TaNiGa in #63, under biaxial strain of -1% in the (010) plane by PBEsol → volume 13.9 Å³/atom
Ga₆AlPSb₆ in #44 by r2SCAN → volume 27.5 Å³/atom
NaBe₄Sb₃ in #166 by r2SCAN → volume 20.3 Å³/atom
HfTiAg in #129 by MACE-MPA-0 (machine-learned potential) → volume 18.8 Å³/atom
ZrRuSi in Pnma by LDA → volume 15.6 Å³/atom [expt.: ZrRuSi (P-62m): volume = 15.78 Å³/atom (diffraction)]
antiperovskite Ba₃SnO in #221, under biaxial strain of +1.5% in the (001) plane by r2SCANh+SOC → volume 33.3 Å³/atom [expt.: unstrained Ba3SnO (Pm-3m): volume = 32.34 Å³/atom (diffraction)]
LiAlSiGeO₆ in #3 by r2SCAN → volume 13.9 Å³/atom
WGe₂ in #139 by HSE12s → volume 14.9 Å³/atom